Calculated properties

LDA predicts that tetragonal Pd$_2$NCl (space group P$\bar{4}$m2, #115) has a compression modulus of 136 GPa.
r2SCANh predicts that hexagonal SnZnS$_2$ (space group P$\bar{6}$m2, #187) has a calculated smallest direct gap of 1.500 eV.
SevenNet-0 (machine-learned potential) gives tetragonal CdTiO$_2$S (space group P4/mmm, #123) a C$_{44}$ of 41.34 GPa, a Poisson's ratio ν$_H$ in the Hill approximation of 0.283, a longitudinal sound speed in the polycrystalline material of 6.960 km s⁻¹, a transverse elastic wave velocity in the polycrystal of 3.827 km s⁻¹ and a Debye temperature Θ$_D$ from the average sound velocity of 517.8 K.
r2SCAN gives NaMnBi (space group P4/nmm) a calculated smallest direct gap of 0.890 eV.
When FeAl (Pm-3m) is measured, the ordered moment is 0 μB (for Fe). LDA predicts that FeAl (space group Pm-3m) has a DOS within ~0.2 eV of E$_F$ of 1.014 states/eV per atom, a Fermi-surface average of v$_F$ of 3.341 10⁵ m/s, a degree of spin polarisation around E$_F$ of -72.86 % and a maximum local spin moment of 0.745 μB.
MACE-MPA-0 (machine-learned potential) predicts that cubic Mg$_3$Al (space group Pm$\bar{3}$m, #221) has a polycrystalline shear modulus in the Voigt-Reuss-Hill approximation of 21.86 GPa, an isotropic Young's modulus in the Voigt–Reuss–Hill (VRH) scheme of 56.78 GPa, a C$_{11}$ of 67.78 GPa, a C$_{12}$ of 36.54 GPa, a C$_{44}$ of 27.39 GPa and a Poisson's ratio ν$_H$ in the Hill approximation of 0.298.
PBE predicts that InAlMgO4 (space group R3m) (+4.5% shear strain between [11-20] and [0001]) has an energy relative to the unstrained structure of 5.088 meV per atom and a shearing stress (τ) of 3.135 GPa.
PBEsol predicts that monoclinic CoAu$_2$Cu (space group C2/m, #12) (+2.25% shear strain between [100] and [010]) has a net magnetization of 0.4 μ_B/atom.